CV₂ (space group No. 164), +1% uniaxial deformation along [0001]; GFN1-xTB (tight binding); volume 11 Å3/atom; vs experimental value: unstrained CV2 (Pbcn): volume 10.99 Å³/atom (diffraction)
Rb₃BAs₂ (space group No. 15), at 4.5 GPa; DFT (r2SCAN); volume 29 Å3/atom; vs experimental value: Rb3BAs2 (C2/c) at ambient pressure: volume 34.62 Å³/atom (diffraction)
SrZn2F6 (space group C2/m); DFT (r2SCAN); volume 15 Å3/atom
SnPb₄STe₄ (space group No. 166); PET-OMat-S (machine-learned potential); volume 33 Å3/atom
PtPdCu₈ (space group No. 83); r²SCAN+SOC; volume 12 Å3/atom
Pd₄PtNiMg₆ (space group No. 139), -1.6% uniaxial deformation along [001]; DFT-PBEsol; volume 15 Å3/atom
Al₃NiCuIrZr₃ (space group No. 174); SOGGA; volume 16 Å3/atom
Lu₂NBi (space group No. 129); DFT (LDA); volume 21 Å3/atom
Rb₂SeBr₄ (space group No. 139); PET-OMat-S (machine-learned potential); volume 41 Å3/atom
Al₅PtTi (space group No. 123); DFT (r2SCAN); volume 16 Å3/atom
GaPdZrLi (space group No. 216); PET-OMAD-S+D3(BJ) (machine-learned potential); volume 15 Å3/atom
Ga₂Ti₃Hf (space group No. 164); DFT (r2SCAN); volume 17 Å3/atom